Calculated properties

tetragonal MgHfPtZn (space group P4_2/mmc, tetragonal) by HSE12s (remark: doubtful: it includes the strain energy of another functional's geometry) => energy relative to the F-43m order 35.80 meV/atom
S (space group P3221), +1.5% biaxial strain in the (11-20) plane by DFT-LDA (remark: doubtful: it relaxed to a cell whose proportions differ from the given one's by over 8%) => volume 21.7 Å³/atom [experiment: unstrained S (Fddd): volume 25.76 Å³/atom (298 K, diffraction)]
orthorhombic PtCu (space group Cmmm, orthorhombic) by PET-OMat-S (machine-learned potential) => energy relative to the Pmmn structure -9.38 meV/atom
triclinic bismuth niobate, +1% biaxial strain in the (010) plane, other dimensions held by revTPSS => theoretical smallest direct gap 2.788 eV [experiment: unstrained BiNbO4 (P-1): band gap 3.36 eV (powder, diffuse reflectance)]
tetragonal MnFeSn2 (space group P4/mmm, tetragonal) by DFT (PBEsol) (remark: not the ground state) => formation energy 0.27 eV/atom
orthorhombic SnSi2O6 (space group C222, orthorhombic) by CHGNet 0.3.0 (machine-learned potential) => volume 16.9 Å³/atom
Ga2In2B2AsSb5 (space group Pmm2) by r2SCAN meta-GGA => volume 25.8 Å³/atom
Sc4Tl4Te7Se (space group R3m) by DFT-LDA (remark: doubtful: it includes the strain energy of another functional's geometry) => formation energy -0.92 eV/atom
hexagonal SrCuGa (space group P6_3/mmc, hexagonal) by PET-OMAD-S (machine-learned potential) => lowest optical phonon at the zone centre (negative if imaginary) 67.18 cm⁻¹
Sr2CoAl (space group R3m) by HSE06 hybrid DFT => density of states within about 0.2 eV of the Fermi level 0.602 states/eV per atom, mean Fermi velocity 4.142 10⁵ m/s, shear modulus (Hill average) 6.41 GPa, Young's modulus (Hill average) 17.79 GPa, elastic constant C11 49.23 GPa, elastic constant C12 39.09 GPa
MgScRhPt (space group P-42m) by HSE06 hybrid DFT (remark: doubtful: it includes the strain energy of another functional's geometry) => formation energy -1.12 eV/atom
trigonal Pt2Cu7 (space group P-31m, trigonal) by DFT (PBEsol) => density of states within about 0.2 eV of the Fermi level 0.427 states/eV per atom, shear modulus (Hill average) 63.79 GPa, Young's modulus (Hill average) 172.4 GPa, elastic constant C11 302.8 GPa, elastic constant C12 156.7 GPa, elastic constant C13 128.6 GPa
cubic CrAl12 (space group Im-3, cubic) by SevenNet-l3i5 (machine-learned potential) => bulk modulus 93 GPa
zircon gadolinium vanadate, -2.4% uniaxial strain along [001] by HSEsol => magnetic moment 1.17 μB/atom
tetragonal Ga2TeS (space group P4/mmm, tetragonal) by WC => density of states within about 0.2 eV of the Fermi level 0.345 states/eV per atom, mean Fermi velocity 9.048 10⁵ m/s
KYS2 (space group R-3m), on the lattice of KLaS2 by DFT (PBEsol) => mean distance to the nearest neighbour 2.941 Å, mean distance from the Y site to its 6 nearest neighbours 2.820 Å
fcc argon by LDA+SOC => electron effective mass 0.61 m_e [experiment: electron mass 0.5 m_e (solid, from Wannier series of Xe impurity, impurity exciton spectra)]
monoclinic Sc2Cr2CSi2 (space group C2/m, monoclinic), +1% uniaxial strain along [001] by SevenNet-l3i5 (machine-learned potential) (remark: doubtful: it relaxed to a cell whose proportions differ from the given one's by over 8%) => volume 14.1 Å³/atom
cubic Rb2LiNF6 (space group Fm-3m, cubic) by SCAN+rVV10 => electron effective mass 1.93 m_e
tetragonal HfRuRhIn (space group P4/nmm, tetragonal) by r2SCAN meta-GGA => energy relative to the F-43m order -10.95 meV/atom
orthorhombic PbSnS2 (space group Amm2, orthorhombic) by r2SCAN meta-GGA => electron effective mass 0.22 m_e
tetragonal Cu2BiMnSe4 (space group I-42m, tetragonal), on the lattice of Cu2InMnSe4 by r2SCAN meta-GGA => density of states within about 0.2 eV of the Fermi level 0.307 states/eV per atom, spin polarisation near the Fermi level 75.51 %, largest spin moment on one atom 4.121 μB
rhombohedral Ga3In4As4Sb3 (space group R3m, rhombohedral) by DFT (PBEsol) => volume 28.4 Å³/atom
AlCu5 (space group P2/m) by HSE06 hybrid DFT => theoretical band gap 0.00 eV
rhombohedral TiSnPtSe6 (space group R3, rhombohedral), at 1 GPa by r2SCAN+D3(BJ) => volume 23.0 Å³/atom
trigonal SrCa3Ag4 (space group P3m1, trigonal) by PET-OMat-S (machine-learned potential) => shear modulus (Hill average) 9.29 GPa, Young's modulus (Hill average) 24.45 GPa, elastic constant C11 52.84 GPa, elastic constant C12 33.64 GPa, elastic constant C13 15.16 GPa, elastic constant C33 16.54 GPa
tetragonal RhPt8 (space group I4/mmm, tetragonal), -0.75% uniaxial strain along [001] by HSE06 hybrid DFT => volume 14.9 Å³/atom
SnSSe (space group I212121) by GLLB-SC => hole mass (harmonic mean over directions) 0.685 m_e
SmS2 (space group P21/c) by rVV10 => volume 22.0 Å³/atom
tetragonal Mn3PtN (space group P-4m2, tetragonal) by DFT-LDA => elastic constant C33 367.4 GPa, elastic constant C44 110.1 GPa, largest spin moment on one atom 1.950 μB, magnetocrystalline anisotropy (positive for an easy axis) -0.155 meV/atom, magnetocrystalline anisotropy per volume (positive for an easy axis) -2.340 MJ/m³, orbital moment of the most magnetic element 0.036 μB
BaFeRhO6 (space group P312), at 4.5 GPa by r2SCAN meta-GGA (remark: doubtful) => largest spin moment on one atom 2.258 μB
tetragonal TiPd2 (space group I4/mmm, tetragonal), at 5 GPa by r2SCAN meta-GGA => change in volume -2.615 %